Calculations on NiPt<sub>2</sub> (No. 225) with PBE yield a magnetic moment of 0.5 Bohr magnetons per atom.
With LDA, we obtain for MgMn<sub>2</sub>S<sub>4</sub> (No. 227) (under uniaxial strain of -4.5% in the [110] direction) a magnetic moment of 0.6 Bohr magnetons per atom.
With PBE, we obtain for L12 Pd3Fe (Pm-3m) a magnetic moment of 1.1 Bohr magnetons per atom. When it is measured, the saturation moment per atom is 1.147 μB (experimental moment per unit cell).
With PBE+U, we obtain for Cs<sub>2</sub>Ni<sub>2</sub>O<sub>3</sub> (No. 14) a magnetic moment of 0.0 Bohr magnetons per atom.
Calculations on VW<sub>2</sub>MoS<sub>8</sub> (No. 156) (at p = 0.5 GPa) with PBE+D3(BJ) yield a magnetic moment of 0.1 Bohr magnetons per atom.
Calculations on Li<sub>2</sub>CuW<sub>2</sub>O<sub>8</sub> (No. 2) with PBE yield a magnetic moment of 0.1 Bohr magnetons per atom.
With r2SCAN, we obtain for LiFeMo<sub>2</sub>O<sub>8</sub> (No. 2) a magnetic moment of 0.0 Bohr magnetons per atom.
Calculations on HfVO<sub>4</sub> (No. 115) (constrained to the HfSnO<sub>4</sub> lattice) with PBEsol yield a magnetic moment of 0.2 Bohr magnetons per atom.
Calculations on Na<sub>5</sub>MnF<sub>8</sub> (No. 12) with r2SCAN yield a magnetic moment of 0.0 Bohr magnetons per atom.
With PBEsol, we obtain for Co<sub>2</sub>AgPd (No. 187) (under uniaxial strain of +1.6% in the [1-100] direction) a magnetic moment of 1.0 Bohr magnetons per atom.
Calculations on Mn<sub>2</sub>ZrTiO<sub>6</sub> (No. 146) with revPBE yield a magnetic moment of 0.0 Bohr magnetons per atom.
With PBE, we obtain for Sr<sub>2</sub>YCo<sub>13</sub>B<sub>2</sub> (No. 191) a magnetic moment of 0.9 Bohr magnetons per atom.
Calculations on MoReS<sub>4</sub> (No. 187) (constrained to the MoReSe<sub>4</sub> lattice) with rev-vdW-DF2 yield a magnetic moment of 0.0 Bohr magnetons per atom.
With r2SCAN, we obtain for IrRhCo<sub>2</sub> (No. 166) a magnetic moment of 1.3 Bohr magnetons per atom.
With PBE, we obtain for TiV<sub>4</sub>CuBi<sub>2</sub> (No. 140) a magnetic moment of 0.0 Bohr magnetons per atom.
With PBE, we obtain for Sr3CuFe2O6 (P4/mmm) (+1.6% biaxial strain in the (001) plane) a magnetic moment of 0.5 Bohr magnetons per atom.
With PBE, we obtain for Pb<sub>2</sub>NbTiO<sub>6</sub> (No. 123) a magnetic moment of 0.0 Bohr magnetons per atom.
Calculations on MnCoB<sub>2</sub> (No. 31) (under uniaxial strain of -0.5% in the [100] direction) with LDA yield a magnetic moment of 0.5 Bohr magnetons per atom. In experiments on unstrained Co0.5Mn0.5B (alloy, Pnma), the saturation moment per atom is 0.4245 μB (VSM).
With PBEsol, we obtain for Fe<sub>3</sub>Co<sub>4</sub>Ni<sub>5</sub> (No. 10) a magnetic moment of 1.4 Bohr magnetons per atom.
Calculations on FeCo<sub>6</sub>Pt (No. 123) (biaxially strained by -1.5% in the (110) plane) with revPBE yield a magnetic moment of 1.6 Bohr magnetons per atom.
Calculations on PtPd4CoSi3 (Pm) (+6.75% shear strain between [001] and [010]) with PBEsol yield a magnetic moment of 0.1 Bohr magnetons per atom.
Calculations on Fe<sub>5</sub>Co<sub>8</sub>C<sub>4</sub> (No. 65) with PBE yield a magnetic moment of 1.3 Bohr magnetons per atom.
Calculations on Nd2NiO4 (I4/mmm) (at 3 GPa) with PBE (remark: not the ground state) yield a magnetic moment of 1.0 Bohr magnetons per atom.
With PBEsol, we obtain for a 2D sheet of cobalt bromide (CoBr<sub>2</sub>) (-1.5% equibiaxial in-plane strain) a magnetic moment of 1.0 Bohr magnetons per atom.
With PBEsol, we obtain for HfMn6Ga6 (P6/mmm) a magnetic moment of 0.6 Bohr magnetons per atom.
With PBEsol+U, we obtain for MnO (I-4m2) a magnetic moment of 0.0 Bohr magnetons per atom.
With r2SCAN+rVV10, we obtain for TiTa<sub>2</sub>NbCo<sub>8</sub> (No. 160) (under uniaxial strain of +1.6% in the [0001] direction) a magnetic moment of 0.9 Bohr magnetons per atom.
With PBEsol, we obtain for NiAs-type FeS (P63/mmc) (on the lattice of FeSe) a magnetic moment of 1.3 Bohr magnetons per atom.
Calculations on FeScO3 (R32) (on the lattice of FeGaO3) with r2SCAN yield a magnetic moment of 0.0 Bohr magnetons per atom.
Calculations on RuFe<sub>2</sub>Pt (No. 123) (biaxially strained by +0.5% in the (001) plane) with optB88-vdW yield a magnetic moment of 0.0 Bohr magnetons per atom.
Calculations on a 2D sheet of Ge<sub>2</sub>MoCrTe<sub>6</sub> (in-plane uniaxial ε = +1%, ⊥ shortest lattice translation) with rVV10 yield a magnetic moment of 0.6 Bohr magnetons per atom.
With HSEsol, we obtain for Cs<sub>2</sub>AuMnCl<sub>6</sub> (No. 164) (at p = 8 GPa) a magnetic moment of 0.4 Bohr magnetons per atom.